Simulation summary

HSE03 predicts that Nb3TiC2Ge2 (P3m1, #156) has a cell volume per atom of 14 A^3/atom.
DFT-LDA predicts that Al3P2As (P3m1) has a calculated E_g^dir of 2.340 eV.
DFT (PBEsol) gives MgSnO3 (R3c) a calculated energy gap of 2.4 eV. Experimentally, MgSnO3 (phase not stated) has an optical gap of 3.38 eV (film, direct allowed, spray-deposited from 1:1 Mg:Sn solution, annealed at 500 C, Tauc plot).
r2SCAN meta-GGA gives Sc4Pd3PtBi4 (P-43m, #215) a lowest Γ-point phonon frequency excluding acoustic modes (imaginary reported as negative) of 70.37 cm⁻¹.
DFT-LDA predicts that NaSrTlCl6 (P312, #149) (remark: doubtful) has an orientationally averaged effective hole mass (harmonic average) of 1.725 m₀.
DFT (PBEsol) predicts that Mg2Hg2ZnTe5 (R3m, #160) has a formation energy per atom of -0.4 eV atom⁻¹.
PET-OMat-S (machine-learned potential) predicts that Zr2CoAs4 (P-4m2, #115) has a compression modulus of 114 GPa.
DD-RSH-CAM gives LaTe2 (C2/m) a calculated E_g^dir of 1.319 eV.
r2SCAN meta-GGA gives Cd3WN4 (I-42m, #121) (remark: doubtful) an orientationally averaged effective hole mass (harmonic average) of 0.896 m₀.
MACE-MPA-0 (machine-learned potential) predicts that LiScCuAl (F-43m) has a formation energy per atom of -0.3 eV atom⁻¹.
MACE-MPA-0 (machine-learned potential) predicts that V4NiGa (Cmmm, #65) (remark: doubtful: the cell is unstable against strain in DFT) has a modulus of rigidity (Hill average) of 44.72 GPa, a Young's modulus E in the Hill approximation of 121.9 GPa, a ν (Hill average) of 0.363, a longitudinal wave velocity of the polycrystalline aggregate of 5.493 km s⁻¹, a v_t (polycrystal) of 2.549 km s⁻¹ and a θ_D from the mean sound velocity of 360.2 K.
HSE06 hybrid DFT gives BaMgO2 (P4/nmm, #129) a formation energy per atom of -2.7 eV atom⁻¹.
r2SCAN meta-GGA predicts that RuSi (ruthenium monosilicide) (Pnma, #62) (on the lattice of NiSi) (remark: without LO-TO splitting) has a highest-frequency Γ mode without LO–TO splitting of 471 cm⁻¹.
HSE06 hybrid DFT gives KBiSTe (R3m) a cell volume per atom of 32 A^3/atom.
r2SCAN+SOC gives TaTi2N3 (P31m, #157) a cell volume per atom of 12 A^3/atom.
r2SCAN+rVV10 gives Na2TeI6 (P-31m, #162) a cell volume per atom of 39 A^3/atom.
DFT (PBEsol) predicts that AuAlS2 (R-3m, #166) has a C13 of 55.53 GPa, a C33 of 352.0 GPa, a C44 of 12.45 GPa and a ν (Hill average) of 0.342.
DFT (PBEsol) predicts that Mn2FeMoO6 (R3) (remark: doubtful; without LO-TO splitting) has a highest-frequency Γ mode without LO–TO splitting of 557 cm⁻¹.
DFT (PBEsol) predicts that LaNiO3 (Imma, #74) has a cell volume per atom of 11 A^3/atom. When LaNiO3 (R-3c) is measured, the volume is 11.25 Å³/atom (diffraction).
DFT-LDA predicts that La3Zn3SiGe2 (R32, #155) has a formation energy per atom of -0.7 eV atom⁻¹.
DD-RSH-CAM+SOC predicts that SrNiTeO6 (P312) has a calculated energy gap of 4.8 eV.
PET-OMAD-S (machine-learned potential) gives CaSiAs2 (I-42d, #122) (remark: without LO-TO splitting) a highest-frequency Γ mode without LO–TO splitting of 412 cm⁻¹.
vdW-DF2 gives Xe (xenon) (Pm-3n, #223) a cell volume per atom of 66 A^3/atom.
PET-MAD-S 1.6 (machine-learned potential) gives zinc-blende ZnS an average lattice thermal conductivity at 300 K of 44.78 W/(m K) and an average κ_L at 300 K (isotopically pure) of 52.03 W/(m K). In the lab, ZnS (F-43m) shows a thermal conductivity of 27 W/(m K) (m-ZnS grade).